First-principles data

1. Cu3Al5 (Fmm2), on the lattice of Ag3Al5: HSE06 density of electronic states g(E) within roughly 0.2 eV on either side of the Fermi level 0.287 states/eV per atom
2. monoclinic Rb2ThBr2I4 (C2/m, #12), at the lattice parameters of Cs2ThBr2I4: DD-r2SCANH+SOC computed direct gap E_g,dir 5.437 eV
3. antiperovskite Mn3SnN (Pm-3m): PBEsol+SOC density of electronic states g(E) within roughly 0.4 eV on either side of the Fermi level 1.109 states/eV per atom, maximum local spin moment 3.006 μB, maximum absolute site-resolved orbital moment m_orb 0.035 μB; vs experiment: ordered moment = 2.5 μB (powder, for Mn, 250 K, neutron diffraction)
4. rhombohedral La2CuAu (R-3m, #166), at the lattice parameters of La2PtAu: r2SCAN ⟨d_NN⟩ 3.042 Å, mean distance d_avg of the 6 nearest atoms from the Cu site 3.023 Å